Computed values

formula	symmetry	system	theory	remark	result	measured
ordered Ge0.75Si0.25	P3m1	+1.2% biaxial strain in the (0001) plane	PBE0	-	calculated smallest direct gap 1.105 eV	-
NbWO5	I4mm	-	MACE-MPA-0 (machine-learned potential)	-	lowest optical phonon at the zone centre (negative if imaginary) -302.2 cm⁻¹	-
SiGa	I-4m2	-	SevenNet-0 (machine-learned potential)	-	formation energy 0.3 eV per atom	-
AgCuPdSb	F-43m	-	WC	-	lowest optical phonon at the zone centre (negative if imaginary) 103.5 cm⁻¹	-
zinc aluminate spinel	Fd-3m	-	DFT (LDA)	-	calculated band gap 4.2 eV	-
ZrSi2GeO8	P-1	at 12 GPa	DFT-r2SCAN	-	lattice constant a 4.359 Å; lattice constant b 5.134 Å; lattice constant c 5.139 Å; density 5.390 g/cm³; mean distance to the nearest neighbour 1.787 Å; mean distance from the Zr site to its 6 nearest neighbours 2.043 Å	-
SiC	P-6m2	-	DFT-r2SCAN	-	density of states within about 0.2 eV of the Fermi level 0.264 states/eV per atom; mean Fermi velocity 11.54 10⁵ m/s	-
WNiSi2	P4/mmm	-	MACE-MPA-0 (machine-learned potential)	-	lowest optical phonon at the zone centre (negative if imaginary) 59.29 cm⁻¹	-
zinc metasilicate	R32	+3.6% uniaxial strain along [0001]	GW (G0W0@PBE)	-	calculated band gap 4.9 eV	-
barium metaantimonate	P-31m	+1.6% biaxial strain in the (0001) plane, other dimensions held	DFT-PBE	-	calculated smallest direct gap 2.859 eV	-
ordered GaTe0.375Se0.375S0.25	Pm	-	r2SCAN+D3(BJ)	doubtful	density 4.971 g/cm³	-
Sr2YV3O9	P1	-	PBE+U	-	volume 12 Å³ per atom	-
ordered InTe0.25Se0.25S0.5	-	sheet	DFT (LDA)	-	electron effective mass 0.19 electron masses	-
gold	-	-	DFT (LDA)	-	volume 17 Å³ per atom	volume 16.96 Å³/atom (diffraction)
LiNiIrO4	P1	-	PBE+U	-	formation energy -1.4 eV per atom	-
Pb2SnTiO6	Fm-3m	-	MACE-MPA-0 (machine-learned potential)	-	formation energy -2.0 eV per atom	-
SnZnSe2	R-3m	-	PET-MAD-S 1.6 (machine-learned potential)	-	lowest optical phonon at the zone centre (negative if imaginary) -61.98 cm⁻¹	-
wurtzite beryllium monosulfide	-	-	GW (G0W0@PBEsol)	-	calculated band gap 5.1 eV	BeS (F-43m): band gap 5.5 eV
Sn3Zn2O5	I4/mmm	-	DFT-PBEsol	-	density 6.138 g/cm³; mean distance to the nearest neighbour 2.066 Å; lattice constant a 3.317 Å; lattice constant c 27.88 Å; mean distance from the Sn site to its 6 nearest neighbours 2.571 Å	-
orthorhombic magnesium silicon nitride	Pna21	-	PBE+D3(BJ)	doubtful: it includes the strain energy of another functional's geometry	formation energy -1.2 eV per atom	-
ordered SnZr0.5Ti0.5O3	Pmm2	-	DFT-r2SCAN	doubtful	electron effective mass 0.55 electron masses	-
Pb2AsPS6	C2/m	-	DFT-PBE	-	volume 22 Å³ per atom	-
MnFe2Ni9	P-3m1	-	DFT-PBEsol	-	lattice constant a 4.943 Å; lattice constant c 6.056 Å; density 9.005 g/cm³; mean distance to the nearest neighbour 2.461 Å; shortest distance from Fe to its first shell of neighbours 2.463 Å; longest distance from Fe to its first shell of neighbours 2.472 Å	-
SnPtS4	P2/m	-	DFT (LDA)	-	electron effective mass 0.46 electron masses	-
cubic calcium titanium trioxide	-	-	revTPSS	doubtful	hole mass (harmonic mean over directions) 1.132 m_e	-
ordered AlP0.5As0.5	Cc	-	GFN1-xTB (tight binding)	-	volume 21 Å³ per atom	-
ordered Ga0.5Al1.5O3	Cm	-0.8% uniaxial strain along [001]	DFT-PBEsol	-	electron effective mass 0.35 electron masses	-
Ge2Si2C	R3m	-1% biaxial strain in the (0001) plane	DFT-PBEsol	-	volume 17 Å³ per atom	-
PSN	Pmm2	-	MACE-MPA-0 (machine-learned potential)	-	volume 14 Å³ per atom	-
GaLuO3	R3c	-	DFT-PBEsol	without LO-TO splitting	highest zone-center phonon 644 cm⁻¹	-
MgNi4S6	R-3	-	DFT-PBEsol	without LO-TO splitting	highest zone-center phonon 413 cm⁻¹	-
C14 HfFe2	-	at 15 GPa	DFT-PBEsol	-	magnetic moment 0.8 μB per atom	HfFe2 (MgCu2 type, Fd-3m) at ambient pressure: saturation moment per atom 0.973 μB